Computed values

SCAN run on rock-salt LaP (Fm-3m) finished: lattice constant a = 6.065 Å [measured: a = 6.01 Å (rock-salt)]
r2SCAN+rVV10 run on scheelite-type NaIO4 finished: computed least direct gap = 2.62 eV
LAK run on RDP (RbH2PO4) (I-42d) finished: volume = 12.7 Å³ per atom [measured: RbH2PO4 (Fdd2): volume 13.04 Å³/atom (diffraction)]
revPBE+D3 run on 1T-HfTe2 finished: longitudinal speed of sound = 2.95 km/s, transverse speed of sound = 1.83 km/s, Debye temperature = 196 K
r2SCANh run on Cs2AgVS4 (Fddd) finished: computed least direct gap = 2.49 eV
revPBE run on InSb (remark: without LO-TO splitting) finished: highest zone-center phonon frequency = 160 cm⁻¹ [measured: highest zone-centre phonon 179.6 cm⁻¹ (zincblende, 300 K, polarized micro-Raman)]
HSEsol run on α-Cs3Sb2Cl9 (P321) finished: computed band gap = 2.83 eV [measured: optical gap 2.86 eV (single crystal, 295 K, UV-vis absorption edge)]
BLYP run on cubic Sc2O3 (Ia-3) finished: electronic permittivity = 4.55 [measured: electronic permittivity 3.96 (square of refractive index)]